Simulation summary

With PBEsol, we obtain for anatase HfO₂ (remark: without LO-TO splitting) an ω_max(Γ) of 659 cm-1. Experimentally, HfO2 (P21/c) has a highest zone-centre phonon of 773 cm⁻¹ (Raman scattering).
Calculations on half-Heusler TiCoSb with MACE-MPA-0 (machine-learned potential) (remark: without LO-TO splitting) yield an ω_max(Γ) of 232 cm-1. As measured, it has a highest zone-centre phonon of 264 cm⁻¹ (half-Heusler, 300 K, Raman spectroscopy).
Calculations on ordered Sc₀.₅In₀.₅N [No. 166] (+1% (0001) biaxial strain) with PBEsol yield an a of 3.266 Å, a lattice constant c of 31.21 Å, a crystallographic density D_x of 6.488 g/cm³, a mean nearest-neighbor separation of 2.277 Å, a distance from nitrogen to the closest atom in its first coordination shell of 2.245 Å and a d_max from N to its first coordination shell of 2.323 Å.
With MACE-MPA-0 (machine-learned potential), we obtain for Sn₂Ge₅Si₅ [No. 156] (uniaxial strain ∥ [112̄0]: +3%) a volume per atom of 24 Å^3/atom.
With PBE+D3(BJ), we obtain for BiTaSe4 [P-6m2] (+1.5% biaxial strain in the (0001) plane) a density of states within about 0.2 eV of the Fermi energy of 0.767 states/eV per atom, a total energy per atom referenced to zero strain of 3.968 meV atom⁻¹ and a ⟨σ_∥⟩ (tension positive) of 1.763 GPa.
With PET-MAD-S 1.6 (machine-learned potential), we obtain for RuCo₃Si₈ [No. 166] (at p = 4 GPa) a volume per atom of 13 Å^3/atom.
Calculations on ordered GaP₀.₅Sb₀.₅ [No. 46] with PBEsol yield an enthalpy of formation of -0.2 eV atom⁻¹.
Calculations on Sc₂InN₃ [No. 164] (uniaxial strain ∥ [0001]: -2%) with HSE06 yield a calculated band gap of 2.2 eV.
Calculations on Ta₂NbSi₆ [No. 21] with PBE yield an enthalpy of formation of -0.5 eV atom⁻¹.
Calculations on GeSi₅ [No. 164] with HSE06 yield a calculated band gap of 0.9 eV.
With r2SCAN, we obtain for BaSnHfTiO₆ [No. 216] a CBM effective mass of 0.76 m₀.
Calculations on MgCdZn₆O₈ [No. 8] (-0.5% (001) biaxial strain) with MACE-MPA-0 (machine-learned potential) yield a volume per atom of 13 Å^3/atom.
Calculations on a freestanding sheet of Ag₃Ga₃S₂Se₄ (lattice fixed to that of In₃Ga₃S₂Se₄) with PBEsol yield a density of states within about 0.2 eV of the Fermi energy of 0.266 states/eV per atom.
With PBEsol, we obtain for Li₂NbBiO₆ [No. 148] (+1.6% (0001) biaxial strain) a volume per atom of 11 Å^3/atom.
Calculations on Mg3Zn3S4Se2 [Cm] with SevenNet-l3i5 (machine-learned potential) (remark: without LO-TO splitting) yield an ω_max(Γ) of 334 cm-1.
With PBE, we obtain for ReB2-type RuB₂ [No. 194] a density of states within about 0.2 eV of the Fermi energy of 0.349 states/eV per atom.